When Mg2Nb3AlB12 (P6/mmm) is calculated with r²SCAN, the bulk modulus is 210 GPa.

We ran Boltzmann equation in r2SCAN+rVV10 on Se₂S (C2, #5) (remark: relaxed again to a volume 9% smaller than its try's) and found that its off-diagonal fraction κ_OD/κ_L at 300 K (BTE, r2SCAN) is 14.81 %, its ratio of largest to smallest principal lattice thermal conductivity at 300 K from the phonon Boltzmann equation at the r²SCAN level is 4.30, its smallest principal value of the lattice thermal conductivity tensor at 300 K from the Boltzmann transport equation with r²SCAN is 0.52 W/(m·K), its mean ratio of phonon line width to phonon frequency at 300 K (DFT-BTE, r2SCAN) is 4.02 % and its lattice thermal conductivity (κ_xx + κ_yy + κ_zz)/3 at 300 K (r2SCAN, BTE) is 1.11 W/(m·K).

When ZnSb2 (P41212) (temperature: 300) is calculated with r2SCAN+rVV10, the κ_L along the highest-κ direction at 300 K (r2SCAN, BTE) is 6.89 W/(m·K), the directionally averaged lattice thermal conductivity κ_l at 300 K for a monoisotopic composition (Peierls–Boltzmann equation, r2SCAN) is 6.35 W/(m·K), the relative weight of four-phonon processes in the scattering of heat-conducting phonons at 300 K (r2SCAN Boltzmann transport) is 9.1 %, the thermal-conductivity-weighted median phonon mean free path at 300 K from r2SCAN BTE calculations is 186.6 nm, the lattice thermal conductivity κ_a at 300 K from r2SCAN BTE calculations is 6.89 W/(m·K) and the b-axis lattice thermal conductivity at 300 K from the Boltzmann transport equation with r2SCAN is 6.89 W/(m·K).

In the lab, LaAlO3 (R-3c) shows a thermal conductivity of 11.5 W/(m K) (295 K, dc heated bar). We ran Boltzmann equation in the hybrid HSE06 on rhombohedral perovskite lanthanum aluminium oxide (temperature: 300) and found that its average lattice thermal conductivity at 300 K from the Boltzmann transport equation (HSE06) is 8.90 W/(m·K), its smallest eigenvalue of κ_lat (HSE06, phonon BTE, T = 300 K) is 8.13 W/(m·K), its ratio of largest to smallest principal lattice thermal conductivity at 300 K from the phonon Boltzmann equation at the HSE06 level is 1.28, its mean ratio of phonon linewidth to phonon frequency at 300 K from the Boltzmann equation with HSE06 force constants is 2.20 % and its relative coherence contribution to the lattice thermal conductivity at 300 K (BTE, HSE06) is 8.00 %.